Simulation summary

When a (0001)-oriented As2BTi6 surface (space group P-62m) is calculated with learned potential, on a structure that it relaxed and DFT didn't, the adsorption energy of CO by a learned potential, on a structure that it relaxed and DFT didn't is -3.56 eV. When La6Au2N (lanthanum gold nitride) (space group P2_1/c) is calculated with r2SCAN (remark: the magnetic order is undecided), the magnetic moment is 0.07 μB per atom. We ran r2SCANh on Zn12WMo11O48 (zinc tungsten molybdenum oxide) (space group C2) and found that its magnetic moment is 0.00 μB per atom. When Zr3TaN4 (zirconium tantalum nitride) (space group P-6m2) is calculated with r2SCAN, the magnetic moment is 0.00 μB per atom. When HfVO4 (space group C2/m) is calculated with HSE06, the calculated least direct gap is 3.18 eV. We ran PBEsol on the (011) surface plane of Sc5Ni4Si6 (scandium nickel silicide) (space group Immm) (without spin polarization) and found that its surface energy is 1.71 J/m². We ran the study of a defect (r2SCAN+rVV10, against HSE06's band edges) on V on Te's site in TaTeCl9 (space group C2/c) and found that its defect's formation energy in mid-gap, under the growth that favours it is 0.92 eV. We ran r2SCAN on the (001) surface of NbMo (space group Pm-3m) and found that its work function is 3.52 eV. We ran r2SCAN on O4TeZn (space group P2/c) and found that its formation energy is -1.27 eV per atom. When Sc5Te6 (scandium telluride) (space group C2/m) is calculated with r2SCAN+rVV10, the formation energy is -1.41 eV per atom. We ran r2SCAN on AsHgNaO4 (space group Cmcm) and found that its density is 6.24 g/cm³, its energy above competing phases is -24 meV/atom and its cohesive energy is 3.58 eV/atom. We ran r2SCAN on Ba4SrHf5O15 (barium strontium hafnium oxide) (space group R-3m) and found that its calculated band gap is 4.22 eV. When Mg2Ge3O8 (space group C2/m) is calculated with G₀W₀@r2SCAN, before the exciton, the calculated band gap by G0W0, before the exciton is 6.33 eV. When Zr3NiN (space group Cmcm) is calculated with r2SCAN, the bulk modulus is 164 GPa. When TiSnO4 (titanium tin oxide) (space group P-42_1m) is calculated with the study of doping limits (r2SCAN+rVV10, against HSE06's band edges), the p-type doping limit above the valence-band top is 1.27 eV and the n-type doping limit below the conduction-band bottom is -0.20 eV. When ScAlGe (space group Cmcm) is calculated with r2SCAN, quasi-harmonic to first order, the mean linear thermal expansion at 300 K by r2SCAN is 12.4 10⁻⁶/K, the mean linear thermal expansion from 300 to 1000 K by r2SCAN is 13.2 10⁻⁶/K, the mean Grüneisen parameter at 300 K by r2SCAN is 1.62, the thermal pressure coefficient at 300 K by r2SCAN is 3.46 MPa/K, the thermal expansion along a at 300 K by r2SCAN is 12.3 10⁻⁶/K and the thermal expansion along b at 300 K by r2SCAN is 12.6 10⁻⁶/K. We ran r2SCAN on the (130) surface plane of ErTi4N6 (erbium titanium nitride) (space group Cmcm) and found that its surface energy is 1.46 J/m². When In on Se's site in beta-InSe (space group P63/mmc) is calculated with the study of a defect in HSE06 (with r2SCAN+rVV10's lattice and size correction), the defect's donor level by HSE06, below the conduction-band bottom is 0.30 eV and the defect's deepest level by HSE06, from the nearer band edge is 0.30 eV. When CaSbF5 (space group Cc) is calculated with PBEsol ΔSCF, scaled to measurement, the estimated energy of Ce³⁺'s lowest 4f-5d absorption is 4.33 eV. When Ba8MoO32Sr7 (space group P1) is calculated with r2SCAN, the shear modulus is 27 GPa and the Young's modulus is 70 GPa. When BaGeO6Te (space group P-6c2) is calculated with derived from HSE06, and from the study of self-trapping (r2SCAN, with the carrier's self-interaction removed), with any spin-orbit correction, the calculated band gap, with any spin-orbit shift, less the depth of the self-trapped hole's level is 2.42 eV. When a (0001)-oriented BaO6TeZr surface (space group P-31c) is calculated with r2SCAN, the ionization energy is 4.76 eV. When Ge2LiN3 (space group Cmc2_1) is calculated with r2SCAN, the electronic permittivity by r2SCAN is 4.81. When Ca3CdO4 (calcium cadmium oxide) (space group Cmmm) is calculated with HSE06+D3, the volume is 13.1 Å³ per atom. When Na2AuSb (sodium gold antimonide) (space group Cmcm) is calculated with r2SCANh, the formation energy is -0.57 eV per atom. When the (01-18) surface plane of SrCa2CdO4 (strontium calcium cadmium oxide) (space group R-3m) is calculated with r2SCAN, the ionization energy is 4.23 eV. When NTlZr2 MAX phase is calculated with r2SCAN, the density is 9.41 g/cm³, the energy above competing phases is -23 meV/atom, the cohesive energy is 5.68 eV/atom and the states at Fermi level is 0.43 per eV per atom. Experiment gives it a density of 9.6 g/cm³ (M2AX (211 MAX phase), theoretical density from lattice parameters). We ran B3LYP on La7Ag8GaO16 (lanthanum silver gallium oxide) (space group Cm) and found that its magnetic moment is 0.00 μB per atom. We ran r2SCAN on a (11-20)-oriented intermetallic Hf6ZrTi surface (space group P-6m2) and found that its surface energy is 1.94 J/m². When a (11-22)-oriented intermetallic YGa2 surface (space group P6/mmm) is calculated with r2SCAN+rVV10, the surface energy is 1.44 J/m². When Ag40O32PbSi7 (space group Cm) is calculated with r2SCANh, the calculated band gap with spin-orbit coupling is 1.32 eV, the density is 7.60 g/cm³ and the energy above competing phases is 22 meV/atom. When BaPO3F (space group P21/c) is calculated with r2SCAN+U ΔSCF, scaled to measurement, the estimated energy of Ce³⁺'s lowest 4f-5d absorption is 4.39 eV.